Computed values

calcium thiosilicate (Ca2SiS4) (P21/m) was studied in MS-B86bl, where its cell volume per atom equals 23 Å3/atom.
CsHBr2 (I4/mcm) was studied in LDA, where its cell volume per atom equals 31 Å3/atom.
stannous telluride (SnTe) (P21/m) was studied in rVV10, where its cell volume per atom equals 34 Å3/atom. Experimentally, SnTe (Fm-3m) has a volume of 31.55 Å³/atom (diffraction).
Within r2SCAN+D3(BJ), C14H14N4O6 (P-1) (uniaxial [010] strain of +2.4%) is found to have a cell volume per atom of 9 Å3/atom. In the lab, unstrained C14H14N4O6 (P-1) shows a volume of 9.09 Å³/atom (100 K, diffraction).
Within PET-OMAD-S (machine-learned potential), ordered Ga0.2In0.8As0.2Sb0.8 (R3m) is found to have a cell volume per atom of 32 Å3/atom.
Within rev-vdW-DF2, PtAlIn (P4/nmm) (uniaxial [100] strain of +0.75%) is found to have a cell volume per atom of 20 Å3/atom.
Within EAM (force field), Pt2NiAgCo8 (P2/m) is found to have a cell volume per atom of 12 Å3/atom.
MgCd2SnO4 (Imm2) (at 10 GPa) was studied in PBEsol, where its cell volume per atom equals 13 Å3/atom.